{"compound": "tetragonal Zr4CaBa3O12", "space_group": "P-42m, tetragonal", "method": "LDA", "remark": "doubtful: it includes the strain energy of another functional's geometry", "formation enthalpy [eV atom⁻¹]": -3.63}
{"compound": "3R-indium monoselenide", "system": "nanosheet, N = 3 layers", "method": "HSE06@PBE", "VBM depth below vacuum [eV]": 5.81}
{"compound": "rhombohedral TiZrN2", "space_group": "R-3m, rhombohedral", "system": "vanadium dopant on a titanium site, on 1 of 7 sublattice sites", "method": "PBEsol", "lattice constant a [Å]": 3.104, "unit cell dimension c [Å]": 15.12, "average distance from the dopant site to its 6 nearest neighbors [Å]": 2.147, "relative change in volume per atom [%]": -0.567}
{"compound": "monoclinic Ge3SiO8", "space_group": "C2/m, monoclinic", "system": "gallium dopant on a silicon site, on 1 of 4 sublattice sites", "method": "r2SCAN", "substitutional energy [eV]": 4.35}
{"compound": "(11-20) rhombohedral PtNi surface", "space_group": "R-3m, rhombohedral", "system": "5.4 Å slab", "method": "PBEsol", "average nearest-neighbor distance [Å]": 2.493, "separation of the film's two opposite outermost atomic planes [Å]": 3.954, "shortest interatomic contact [Å]": 2.462}
{"compound": "rhombohedral SiGe", "space_group": "R3m, rhombohedral", "system": "gallium dopant on a silicon site (site 1 of 5), doped with 6.67% gallium", "experiment": "Si0.5Ge0.5 (alloy, amorphous): optical gap 1.45 eV (film, hydrogenated a-Si,Ge:H, about 50 at.% Ge, glow discharge, Tauc plot)", "method": "PBE", "remark": "doubtful: the cell isn't fully relaxed", "calculated largest Eg near the Fermi energy [eV]": 0.472, "calculated E_gap (HOMO-LUMO) [eV]": 0.000}
{"compound": "rutile VO2", "space_group": "P42/mnm", "system": "neutral N interstitial, 24-atom cell", "method": "PBEsol", "largest displacement of a host atom [Å]": 0.734}
{"compound": "TaNbCN", "space_group": "Pm", "method": "PET-MAD-S 1.6 (machine-learned potential)", "bulk modulus K [GPa]": 259}
{"compound": "monoclinic Al6GaP7", "space_group": "Cm, monoclinic", "system": "neutral antisite aluminum on the phosphorus sublattice (site 7 of 7), 42-atom supercell, elemental reference states", "method": "PBEsol+D3", "remark": "doubtful: it includes the strain energy of another functional's geometry", "ΔEf [eV]": 4.36}
{"compound": "TiN (titanium mononitride)", "system": "(110) facet, 9.0 Å slab", "experiment": "TiN (Fm-3m): work function 4.7 eV", "method": "MS2", "E_vac − EF [eV]": 3.04}
{"compound": "(110) α-tin(II) sulfide surface", "space_group": "Pnma, orthorhombic", "system": "7.6 Å slab", "experiment": "SnS (Pnma): ionisation energy 4.71 eV (single crystal, 300 K, XPS)", "method": "HSEsol", "VBM depth below vacuum [eV]": 5.60}
{"compound": "MnFe", "space_group": "P4/mmm", "system": "(101) surface, 5.9 Å film", "method": "PBEsol", "remark": "doubtful", "average nearest-neighbor distance [Å]": 2.369, "separation of the film's two opposite outermost atomic planes [Å]": 3.839, "shortest interatomic contact [Å]": 2.365}
{"compound": "cubic CoFeBeSi", "space_group": "F-43m, cubic", "method": "LDA", "remark": "doubtful: it includes the strain energy of another functional's geometry", "formation enthalpy [eV atom⁻¹]": -0.66}
{"compound": "InGaZnO4", "space_group": "R3m", "system": "neutral Zn vacancy, 28-atom cell", "method": "PBEsol", "net μ_spin per cell [μB]": 2, "max. atomic spin moment ms [μB]": 0.406}
{"compound": "tetragonal AgNaSe", "space_group": "P4/nmm, tetragonal", "system": "neutral lithium interstitial, 24 atoms per supercell", "method": "LDA", "largest displacement of a host atom [Å]": 0.292}
{"compound": "monoclinic Zn2CdMgSe2S2", "space_group": "Cm, monoclinic", "method": "r2SCAN", "remark": "doubtful: it includes the strain energy of another functional's geometry", "energy relative to the composition-weighted average of MgCdZn2Se4 and MgCdZn2S4 in their Cm forms [meV per atom]": -0.914}
{"compound": "3R-molybdenum(IV) sulfide", "space_group": "R3m, rhombohedral", "system": "nanosheet, N = 3 layers", "method": "LDA", "directional harmonic mean hole mass ⟨1/mh*⟩⁻¹ [mₑ]": 0.704}
{"compound": "low cristobalite (silicon dioxide)", "system": "(001) facet, 8.8 Å slab", "experiment": "SiO2 (amorphous): ionisation energy 9.4 eV", "method": "LDA", "VBM depth below vacuum [eV]": 8.37}
{"compound": "cubic SiGe7", "space_group": "P-43m, cubic", "method": "LDA", "bulk modulus K [GPa]": 77}
{"compound": "Li2PdO2", "space_group": "Immm", "system": "(010) surface, 3.8 Å film", "method": "PBEsol", "EA [eV]": 2.66}
{"compound": "SbGaSe2Te", "space_group": "Cm", "system": "sheet, 2 layers", "method": "PBE+D3(BJ)", "remark": "doubtful", "E_vac − EF [eV]": 4.54}
{"compound": "GaP (gallium(III) phosphide)", "system": "(110) facet, 9.7 Å slab", "experiment": "surface energy 0.94 J/m² ((110) face, fracture energy, fracture experiments)", "method": "PBE+D3", "remark": "doubtful: it includes the strain energy of another functional's geometry", "surface formation energy [J/m²]": 0.95}
{"compound": "MgHg2Zn3S6", "space_group": "Cm", "system": "Cu substituting for Zn (site 3 of 3), 1 in 6", "method": "PBE", "lattice constant a [Å]": 20.78, "unit-cell parameter b [Å]": 3.952, "unit cell dimension c [Å]": 6.563, "average distance from the dopant site to its 4 nearest neighbors [Å]": 2.306, "relative change in volume per atom [%]": -1.005}
{"compound": "tetragonal Cu2Mg3As2Te", "space_group": "P4/mmm, tetragonal", "method": "PBEsol", "DOS within ~0.4 eV of EF [states/eV per atom]": 0.322}
{"compound": "(100) tetragonal Li2Ca surface", "space_group": "I4/mmm, tetragonal", "system": "13.3 Å slab", "method": "PBE", "E_vac − EF [eV]": 2.92}
{"compound": "monoclinic Zr2O2STe", "space_group": "P21, monoclinic", "method": "HSE06@PBE", "calculated minimum direct energy gap [eV]": 3.101}
{"compound": "hexagonal Ga2InP3", "space_group": "P63mc, hexagonal", "system": "neutral phosphorus monovacancy (next to 1 Ga and 3 In), 36 atoms per supercell", "method": "PBEsol", "remark": "doubtful: the moment doesn't fit the electron count, so bands are partly filled on this k-mesh", "net μ_spin per cell [μB]": 0.876, "max. atomic spin moment ms [μB]": 0.083}
{"compound": "tetragonal Sc2LaS4I", "space_group": "P4/mmm, tetragonal", "system": "neutral sulfur monovacancy, 32-atom supercell, elemental reference states", "method": "PBEsol", "ΔEf [eV]": 3.00}
{"compound": "YCl3", "space_group": "P63/m", "experiment": "YCl3 (C2/m): volume 31.05 Å³/atom (diffraction)", "method": "PBE", "average volume per atom [Å3/atom]": 31.2}
{"compound": "trigonal AlBN2", "space_group": "P3m1, trigonal", "system": "carbon dopant on a nitrogen site (next to 1 Al and 3 B), 5.56% C doping, -1% biaxial strain in the (0001) plane", "method": "PBEsol", "calculated largest Eg near the Fermi energy [eV]": 3.573, "calculated E_gap (HOMO-LUMO) [eV]": 0.000}
{"compound": "Mo", "space_group": "Im-3m", "system": "(111) surface, 5.4 Å film", "experiment": "Mo (bcc, Im-3m): mean surface energy 2.2 J/m²", "method": "SCAN", "remark": "doubtful: it includes the strain energy of another functional's geometry", "surface formation energy [J/m²]": 3.31}
{"compound": "TiSn2Se6", "space_group": "C2/m", "method": "PBE+D3(BJ)", "lattice constant a [Å]": 13.41, "unit-cell parameter b [Å]": 3.733, "unit cell dimension c [Å]": 8.766, "crystal density [g/cm^3]": 5.854, "average nearest-neighbor distance [Å]": 2.638, "∠(a, c) of the conventional cell [°]": 101.1}